First-principles data

| crystal | symmetry | case | method | remark | result | experiment |
|---|---|---|---|---|---|---|
| In2GaAlSe6 | P-6m2 | - | DFT-PBE | - | calculated density 5.219 g/cm^3; ⟨d_NN⟩ 2.606 angstrom; unit cell dimension a 4.236 angstrom; lattice parameter c 16.39 angstrom; average distance from the Se site to the atoms in its nearest-neighbour shell 2.643 angstrom | - |
| anatase-type SnO2 | I41/amd | +3% uniaxial strain along [001] | DFT (LDA) | - | unit cell dimension a 3.942 angstrom; lattice parameter c 10.52 angstrom; calculated density 6.126 g/cm^3; ⟨d_NN⟩ 2.040 angstrom; minimum first-shell coordination distance d_min of O 2.040 angstrom; maximum first-shell O–neighbour separation r_max 2.101 angstrom | unstrained SnO2 (cassiterite, P42/mnm): density = 6.8 g/cm³ (natural mineral, specific gravity) |
| Fe3CoPtNi | P3m1 | -2.25% biaxial strain in the (0001) plane | DFT (LDA) | - | computed energy band gap 0.00 eV | - |
| ZrTi2N3 | P2/m | - | DFT-PBEsol | - | V/N 10.2 Å^3/atom | - |
| MnFe₂ | P3̄m1 | -3% (0001) biaxial strain | DFT-PBEsol | - | DOS near E_F (about ±0.2 eV) 1.505 states/eV per atom; Fermi velocity averaged over the Fermi surface 3.164 10⁵ m/s | - |
| FeCo₉ | Amm2 | under an applied pressure of 6 GPa | DFT-PBE | - | DOS near E_F (about ±0.2 eV) 0.910 states/eV per atom; spin polarisation near the Fermi level -62.45 %; maximum local spin moment 2.449 μ_B | - |
| Sc₂Li₂Sn | P4/mbm | - | DFT-r2SCAN | - | V/N 20.2 Å^3/atom | - |
| Fe₃CoPt₃Ni₅ | Pmm2 | - | optB86b-vdW | - | formation energy per atom -0.13 eV/atom | - |
| 1T-TiSe₂ | - | - | optB88-vdW | - | DOS near E_F (about ±0.2 eV) 0.258 states/eV per atom; Fermi velocity averaged over the Fermi surface 3.248 10⁵ m/s | - |
| YScAlN₃ | P3m1 | - | MACE-MPA-0 (machine-learned potential) | - | V/N 11.6 Å^3/atom | - |
| SnGeSSe | - | 2D form | DFT-HSE06 | doubtful | EA 3.46 eV | - |
| zincblende CdS | F4̄3m | +1.5% axial strain in the [111] direction | revPBE+D3 | - | V/N 24.7 Å^3/atom | unstrained CdS (F-43m): volume = 24.81 Å³/atom (diffraction) |